DFT results

compound & symmetry & system & theory & remark & result & lab value \\
\hline
ZrSe3 & P21/m & - & r2SCAN+D3(BJ) & - & average volume per atom 24.0 Å^3/atom & volume 23.89 Å³/atom (diffraction) \\
BiY$_{2}$KO$_{6}$ & R3 & 8 GPa & r2SCAN meta-GGA & - & lowest zone-centre optic mode frequency (negative when imaginary) 113.2 cm-1; one-third of the trace of the high-frequency dielectric tensor 3.962; direction-averaged n(0) 1.990; optical birefringence (extraordinary minus ordinary) -0.066 & - \\
ZrK$_{2}$H$_{6}$ & P-62m & - & r2SCAN meta-GGA & - & ε$_{s}$ 7.2 & - \\
Cs3ReO4 & I-42m & - & r2SCAN meta-GGA & doubtful & effective mass of electrons 1.00 mₑ & - \\
HfSrO$_{3}$ & R-3 & - & DD-RSH-CAM & - & calculated lowest direct bandgap 7.839 eV & HfSrO3 (Pnma): band gap 6.1 eV (film, spectroscopic ellipsometry) \\
TlLaK$_{2}$I$_{6}$ & R3 & - & GGA-PBEsol & - & bulk elastic modulus 12 GPa & - \\
HgSnZn2Te4 & C2/m & - & HSE06 hybrid DFT & - & average volume per atom 26.5 Å^3/atom & - \\
AlHgSF & P3m1 & - & vdW-DF3-opt2 & - & ΔH$_{f}$ -1.57 eV per atom & - \\
Bi$_{3}$AgO$_{6}$ & P2/m & - & DSH & - & calculated energy band gap 2.04 eV & - \\
ZnPb$_{4}$S$_{4}$Te & Imm2 & - & GGA-PBEsol & without LO-TO splitting & highest optical phonon frequency at Γ 248 cm-1 & - \\
Hf3BC3 & P4/mmm & - & GGA-PBEsol & - & calculated energy band gap 0.00 eV & - \\
inverse Heusler Fe2CoSi & F-43m & +0.75% biaxial strain in the (001) plane & HISS & doubtful: the run may have ended in a false, metastable or unconverged electronic or spin state & lowest zone-centre optic mode frequency (negative when imaginary) -541.6 cm-1 & - \\